First-principles data

Q: What does r2SCAN give for Hf3Mo (Fm-3m)?
A: The volume per atom is 20.1 A^3/atom.

Task: estimate the r2SCAN+rVV10 result for La3Tl (Pm-3m).
Answer: volume per atom 31.9 A^3/atom
In experiments on La3Tl (Pm-3m), the volume is 32.39 Å³/atom (diffraction).

Q: What does HSE06 give for Zr3SnO8 (Pmmm)?
A: The volume per atom is 12.6 A^3/atom.

Task: estimate the r2SCAN result for Ti2GeO6 (P4_2/mnm).
Answer: volume per atom 10.1 A^3/atom

Q: What does r2SCAN give for Ra8Hg4Sn3Bi (P4/mmm)?
A: The volume per atom is 41.1 A^3/atom.

Q: What does r2SCAN+rVV10 give for Sr2AuO3 (C2/m)?
A: The volume per atom is 15.9 A^3/atom.

Q: What does r2SCAN give for Ba2MgO3 (C2/c)?
A: The volume per atom is 17.7 A^3/atom.

Q: What does r2SCAN give for HoScS3 (Pnma)?
A: The volume per atom is 21.1 A^3/atom.